First-principles data

Experiment gives unstrained CuSn (P63/mmc) a volume of 19.33 Å³/atom (diffraction). Within HSE06, NiAs-type CuSn (-1% biaxial strain in the (0001) plane) is found to have a volume of 18.6 A^3/atom.
GaRuSr2 [R3m] (at 4.5 GPa) was studied in HSE06, where its volume equals 28.8 A^3/atom.
Within HSE06, HfPdCuIn [F-43m] is found to have a volume of 17.0 A^3/atom.
STe2 [Fmmm] was studied in LDA, where its volume equals 28.4 A^3/atom.
Within r2SCAN+D3(BJ)-ATM, AlW [I41/amd] (remark: doubtful) is found to have a volume of 14.9 A^3/atom.
Cd2OTe [I-42d] (+1.5% biaxial strain in the (001) plane) was studied in r2SCAN, where its volume equals 23.9 A^3/atom.
Within HSE06, Au4Sc [I4/m] (+1.6% uniaxial strain along [110]) is found to have a volume of 17.8 A^3/atom.
K4RbCsTe2H2 [I4/mmm] was studied in PBEsol, where its volume equals 32.3 A^3/atom.
Within PET-MAD-S 1.6 (machine-learned potential), Sn2Ge2Te3Se5 [P1] is found to have a volume of 32.1 A^3/atom.
Sn3S4Te2 [P-3m1] was studied in r2SCAN+rVV10, where its volume equals 26.1 A^3/atom.
GaInN2 [P3m1] (at 3 GPa) was studied in B1WC, where its volume equals 13.0 A^3/atom.
In the lab, unstrained As2Se3 (C2/m) shows a volume of 23.13 Å³/atom (diffraction). Within PET-OMat-S+D3(BJ) (machine-learned potential), As2Se3 (arsenic selenide) [C2/m] (-3% uniaxial strain along [100]) is found to have a volume of 22.8 A^3/atom.